Simulation summary

Calculations on BaSrCaF$_{6}$ (#44) with r²SCAN (remark: without LO-TO splitting) yield a top zone-centre optical mode of 349 cm-1.
Calculations on tetrataenite (NiFe) (+1% equibiaxial strain in (110)) with r²SCAN (remark: without LO-TO splitting) yield a top zone-centre optical mode of 301 cm-1.
With r²SCAN, we obtain for KLaO$_{2}$ (#194) (remark: without LO-TO splitting) a top zone-centre optical mode of 443 cm-1.
With r²SCAN, we obtain for Zr$_{8}$AgAuIn$_{2}$ (#12) (+3% equibiaxial strain in (001)) (remark: without LO-TO splitting) a top zone-centre optical mode of 205 cm-1.
Calculations on NiAuIn (Imma) with PET-OMat-S (machine-learned potential) (remark: without LO-TO splitting) yield a top zone-centre optical mode of 237 cm-1.
With r2SCAN+rVV10, we obtain for stannic selenide (SnSe$_{2}$) (#166) (at 4.5 gigapascals) (remark: without LO-TO splitting) a top zone-centre optical mode of 261 cm-1.
With PET-OMAD-S (machine-learned potential), we obtain for Ti$_{2}$Cr (#63) (at 8 gigapascals) (remark: without LO-TO splitting) a top zone-centre optical mode of 279 cm-1.
Calculations on monocalcium gallate (CaGa$_{2}$O$_{4}$) (#227) with BEEF-vdW (remark: without LO-TO splitting) yield a top zone-centre optical mode of 668 cm-1.
Calculations on MgRuIrGa (F-43m) with PBEsol (remark: without LO-TO splitting) yield a top zone-centre optical mode of 345 cm-1.
With rVV10, we obtain for Hf2SnS6 (P-3m1) (at 1.5 GPa) (remark: without LO-TO splitting) a top zone-centre optical mode of 346 cm-1.
Calculations on h-boron nitride (ε_[1-100] = -1.5%, uniaxial) with GFN1-xTB (tight binding) (remark: without LO-TO splitting) yield a top zone-centre optical mode of 1298 cm-1. Experiment gives unstrained BN (hexagonal, AA' stacking, P63/mmc) a highest zone-centre phonon of 1367 cm⁻¹ (infrared spectroscopy).
Calculations on Ti$_{3}$TaN (#221) with vdW-DF-cx (remark: without LO-TO splitting) yield a top zone-centre optical mode of 603 cm-1.
With r²SCAN, we obtain for Pb$_{3}$CdS$_{2}$Se$_{2}$ (#160) (applied [11-20]–[1-100] shear of +2.4%) (remark: without LO-TO splitting) a top zone-centre optical mode of 235 cm-1.
With r²SCAN, we obtain for InAl$_{3}$N$_{4}$ (#38) (remark: without LO-TO splitting) a top zone-centre optical mode of 758 cm-1.
Calculations on K$_{2}$AcScSe$_{4}$ (#10) (in the unit cell of K$_{2}$AcYSe$_{4}$) with PBEsol (remark: without LO-TO splitting) yield a top zone-centre optical mode of 206 cm-1.
With rVV10, we obtain for ZrTiTe4 (C2/m) (at 3 GPa) (remark: without LO-TO splitting) a top zone-centre optical mode of 247 cm-1.
With r2SCAN+D3(BJ)-ATM, we obtain for Mg2TeO5 (Cmcm) (remark: without LO-TO splitting) a top zone-centre optical mode of 859 cm-1.
With PET-MAD-S 1.6 (machine-learned potential), we obtain for Li3SbSe3S (Cm) (remark: without LO-TO splitting) a top zone-centre optical mode of 384 cm-1.
With r2SCAN+D3(BJ), we obtain for AlSBr (Pmn21) (remark: without LO-TO splitting) a top zone-centre optical mode of 481 cm-1.
With r²SCAN, we obtain for Rb$_{2}$KZrOF$_{5}$ (#107) (remark: without LO-TO splitting) a top zone-centre optical mode of 770 cm-1.
With r²SCAN, we obtain for CaPtSn (P4/nmm) (remark: without LO-TO splitting) a top zone-centre optical mode of 199 cm-1.
With vdW-DF3-opt1, we obtain for Bi$_{2}$Br$_{4}$ICl (#8) (remark: without LO-TO splitting) a top zone-centre optical mode of 201 cm-1.
Calculations on Cd5Se3Te2 (R3m) (-1.5% uniaxial strain along [0001]) with MACE-MPA-0 (machine-learned potential) (remark: without LO-TO splitting) yield a top zone-centre optical mode of 182 cm-1.
Calculations on Ti$_{5}$Ru (#65) with PBEsol (remark: without LO-TO splitting) yield a top zone-centre optical mode of 270 cm-1.
With r²SCAN, we obtain for MgZn$_{3}$Te$_{4}$ (#215) (+1.5% equibiaxial strain in (110)) (remark: without LO-TO splitting) a top zone-centre optical mode of 261 cm-1.
With PBEsol, we obtain for InAl$_{3}$N$_{3}$As (#160) (+1.5% equibiaxial strain in (0001)) (remark: doubtful: the k-mesh, or the interpolation on it, may be too coarse; without LO-TO splitting) a top zone-centre optical mode of 712 cm-1.
Calculations on TiNbMoCu (F-43m) (+1% biaxial strain in the (001) plane, other dimensions held) with HSEsol (remark: without LO-TO splitting) yield a top zone-centre optical mode of 238 cm-1.
Calculations on Mn$_{2}$GaC (#194) (in the unit cell of Mo$_{2}$GaC) with PET-OMat-S (machine-learned potential) (remark: without LO-TO splitting) yield a top zone-centre optical mode of 530 cm-1.
Calculations on Mg2Cd4SeTe5 (P3m1) with PBEsol (remark: without LO-TO splitting) yield a top zone-centre optical mode of 296 cm-1.
Calculations on CsPbTlCl$_{6}$ (#149) with r²SCAN (remark: without LO-TO splitting) yield a top zone-centre optical mode of 240 cm-1.
With r²SCAN, we obtain for LuMoO4Cl (P-1) (remark: without LO-TO splitting) a top zone-centre optical mode of 969 cm-1.
Calculations on LiGaS2 (P-4m2) with PET-MAD-S 1.6+D3(BJ) (machine-learned potential) (remark: without LO-TO splitting) yield a top zone-centre optical mode of 421 cm-1.